SnGe [P3m1], +2.4% biaxial strain in the (0001) plane by GGA-PBEsol -> calculated energy gap 0.00 eV
PdZnAl<sub>6</sub> [Pmmm, #47], uniaxial strain ∥ [100]: -3%, transverse dimensions constant by GGA-PBE -> DOS near E<sub>F</sub> (about ±0.2 eV) 0.336 states/eV per atom, E<sub>strain</sub> 6.186 meV per atom, uniaxial stress (+ tensile, − compressive) -4.098 GPa
Ti<sub>3</sub>NiSi<sub>4</sub> [Pmc2<sub>1</sub>, #26], (001) in-plane biaxial strain of +0.5% by GGA-PBE -> DOS near E<sub>F</sub> (about ±0.4 eV) 0.562 states/eV per atom, E<sub>strain</sub> 0.435 meV per atom, mean in-plane normal stress in the tension-positive convention 0.971 GPa
GeSi<sub>7</sub> [R3m, #160], (0001) in-plane biaxial strain of -0.8% by GGA-PBEsol -> V/N 20.1 Å³ per atom
BaPbZr<sub>2</sub>O<sub>6</sub> [Pmm2, #25] by GGA-PBEsol -> bulk modulus B<sub>0</sub> 145 GPa
BaSrF<sub>2</sub>Cl<sub>2</sub> [Imma, #74], +1% [010] uniaxial strain by HSE06@PBE -> calculated minimum direct band gap 7.095 eV
NaLiFe<sub>2</sub>F<sub>6</sub> [Amm2, #38], -1% [001] uniaxial strain by DFT-LDA -> magnetic moment 0.80 μB per atom
PdPtGeSi [Pm], -2.4% uniaxial strain along [001] by GGA-PBE -> V/N 15.9 Å³ per atom
InGaScAlO6 [R3], -0.5% uniaxial strain along [0001] by GGA-PBEsol -> electron effective mass m* 0.35 mₑ
Pb<sub>5</sub>C<sub>3</sub>Ge<sub>2</sub> [P3m1, #156] by SCAN -> DOS near E<sub>F</sub> (about ±0.2 eV) 0.208 states/eV per atom
La3Ge2N3O4 [I-4m2] by GGA-PBE -> formation enthalpy -1.77 eV atom⁻¹
GeSSe, ultrathin sheet, +3% in-plane biaxial strain by HSE (remark: doubtful) -> ionisation energy 6.80 eV
Pb<sub>3</sub>HfTi<sub>2</sub>S<sub>9</sub> [Cmmm, #65] by GGA-PBEsol -> formation enthalpy -0.88 eV atom⁻¹
rock-salt AgF [Fm-3m], -1.2% uniaxial strain along [001] by revPBE -> calculated energy gap 0.00 eV; vs observed: unstrained AgF (Fm-3m): band gap 2.8 eV (4.8 K)
CoAl [R-3m], +1.5% uniaxial strain along [11-20], other dimensions held by GGA-PBEsol -> nearest-neighbor distance averaged over all atoms 2.465 angstrom, minimum first-shell coordination distance d<sub>min</sub> of Al 2.465 angstrom, maximum first-shell Al–neighbour separation r<sub>max</sub> 2.722 angstrom
zinc telluride by revPBE+D3(BJ) -> calculated energy gap 1.50 eV; vs observed: band gap 2.26 eV (bulk)